First-principles data

| compound | symmetry | case | experimental value | theory | remark | result |
|---|---|---|---|---|---|---|
| Ge₆Si₅C | P3m1 | V_Si⁰ (site 5 of 5), 36-atom cell, from the pure elements | - | PET-OMAD-S (machine-learned potential) | - | formation energy 2.93 eV |
| ordered Sc₀.₂₅Al₀.₅In₀.₂₅N | Cmmm | - | - | optB88-vdW | - | enthalpy of formation -1.22 eV atom⁻¹ |
| α-Ti(112̄0) slab | P6₃/mmc | 7.3 Å film | Ti (P63/mmc): mean surface energy = 1.7 J/m² | MEAM (force field) | - | surface energy σ 2.55 J m⁻² |
| ordered In₀.₅Al₀.₅N | Pmc2₁ | V_Al⁰, 32-atom cell | - | GGA-PBE | - | M_tot per cell 3 μB; maximum site-projected spin moment 0.472 μB |
| wurtzite CuI(101̄0) slab | - | 3.7 Å film | - | GGA-PBE | - | surface energy σ 0.07 J m⁻² |
| ordered Cd₀.₅Hg₀.₅S₀.₅Se₀.₅(112̄0) slab | P3m1 | 6.5 Å film | - | GGA-PBEsol | - | electron affinity (EA) 4.40 eV |
| tr3-CaSi₂ | - | Cᵢ⁰, under -1.2% of biaxial strain in the (0001) plane, 48-atom cell, Si-rich | - | GGA-PBE | doubtful: it includes the strain energy of another functional's geometry | formation energy 2.34 eV |
| Fe2PBr | P4mm | sheet, 2 layers | - | PBE+D3(BJ) | - | average nearest-neighbor distance 2.355 Å; distance between the outermost atomic planes 9.114 Å; average interlayer distance d 5.766 Å |
| M-YTaO₄ | - | - | b = 10.931 Å (powder X-ray diffraction, on the paper's own axes) | GGA-PBE | - | lattice constant a 7.029 Å; unit-cell edge length b 11.07 Å; unit cell dimension c 5.095 Å; β (conventional cell) 130.6 ° |
| ordered Zr₀.₅Ti₀.₅O₂(100) slab | C2/m | 12.1 Å film | - | revPBE | - | valence band maximum below the vacuum level 7.24 eV |
| ordered In₀.₅Ga₀.₅As(112̄0) slab | P3m1 | 4.2 Å film | - | HSE03 | - | electron affinity (EA) 3.50 eV |
| Ca2NBr | R-3m | neutral Br interstitial, under +2.25% of biaxial strain in the (0001) plane (on the ordered crystal's own axes), 28-atom cell | - | PBE+D4 | - | M_tot per cell 1 μB; maximum site-projected spin moment 0.470 μB |
| Co3Ir | Pm-3m | - | - | GGA-PBEsol | - | mass per unit volume 13.72 g/cc; average nearest-neighbor distance 2.509 Å; lattice constant a 3.548 Å; average nearest-neighbor distance around Ir (CN = 12) 2.509 Å; average nearest-neighbor distance around Co (CN = 12) 2.509 Å |
| ZnI2 | - | S substituting for I in a sheet, 1 in 24 | - | r²SCAN | - | calculated largest gap near EF 2.511 eV; calculated occupied-unoccupied gap 0.754 eV |
| ordered CdSe₀.₅Te₀.₅(112̄0) slab | P3m1 | 8.9 Å film | - | PET-MAD-S 1.6 (machine-learned potential) | - | surface energy σ 0.24 J m⁻² |
| fcc Ir(110) slab | - | 8.1 Å film | - | r²SCAN | - | average nearest-neighbor distance 2.609 Å; film thickness t from the outermost nuclear positions 6.521 Å; closest atom–atom distance 2.592 Å |
| InAlS₃ | R3̄ | - | - | GGA-PBE | - | second-order elastic constant C13 46.74 GPa; second-order elastic constant C33 134.8 GPa; second-order elastic constant C44 24.46 GPa; VRH Poisson's ratio 0.323; longitudinal sound velocity vl (polycrystalline) 5.637 km/s; speed of sound (shear waves, polycrystal) 2.885 km/s |
| diamond cubic Si | - | Siᵢ⁰, 54-atom cell, from the pure elements | - | LDA | doubtful: it includes the strain energy of another functional's geometry | formation energy 2.94 eV |
| Ni3Te2 | P21/m | - | - | r²SCAN | - | electronic DOS in a window of about ±0.2 eV centered on the Fermi energy 0.779 states/eV per atom |
| α-MoB | - | - | formation enthalpy = -103.9 kJ/mol (powder, 298 K) | GGA-PBE | doubtful: it includes the strain energy of another functional's geometry | enthalpy of formation -0.54 eV atom⁻¹ |
| LiNbN₂ | R3̄m | - | - | SCAN | - | mean atomic volume 10.4 A^3/atom |
| Ge3C | P63mc | (11-20) surface, 5.5 Å film | - | GGA-PBE | - | workfunction 4.60 eV |
| Co₂GaSn | P4/mmm | - | - | GGA-PBE | - | mean atomic volume 13.9 A^3/atom |
| galena (PbS) | - | S_Pb⁰, 32-atom cell | - | GGA-PBE | - | maximum site-projected spin moment 0.528 μB |
| ZrSnS₄(110) slab | Imma | 5.1 Å film | - | HSE06@PBE | - | calculated lowest direct bandgap 1.914 eV |
| Rh3Si2 | - | (0001) film, about 10 Å thick, with Co for the outermost Rh | - | LDA | - | electronic DOS in a window of about ±0.2 eV centered on the Fermi energy 0.766 states/eV per atom; maximum site-projected spin moment 0.000 μB |
| In₅AlAs₄P₂ | Pmm2 | Si_In (site 2 of 3), 1 in 10 | - | vdW-DF-C09 | doubtful: it includes the strain energy of another functional's geometry | substitution energy 0.90 eV |
| ordered Bi₂Te₀.₂₅Se₀.₇₅ | P3m1 | In_Bi (site 6 of 8), 1 in 32 | - | PBE+D3(BJ) | - | lattice constant a 4.208 Å; unit cell dimension c 24.20 Å; average nearest-neighbor distance at the 6-coordinate dopant site 3.234 Å; change in average atomic volume -0.330 % |
| ZrSi₄GeN₈ | I4̄ | - | - | r²SCAN | - | lattice constant a 6.753 Å; unit cell dimension c 6.597 Å |
| graphite (C) | P6₃/mmc | two-dimensional structure, 2 layers | - | LDA | - | energy of cleavage 0.14 J m⁻² |
| NbSi₄C₅ | Cm | - | - | r²SCAN | - | electronic DOS in a window of about ±0.4 eV centered on the Fermi energy 0.205 states/eV per atom |
| ordered Mg₀.₂₅Zn₀.₇₅O | I4̄2m | Ni_Zn (site 1 of 2), 1 in 12 | Mg0.25Zn0.75O (alloy, wurtzite, P63mc): band gap = 3.8 eV (film, 300 K, optical absorption) | rVV10 | - | calculated largest gap near EF 0.508 eV; calculated occupied-unoccupied gap 0.000 eV |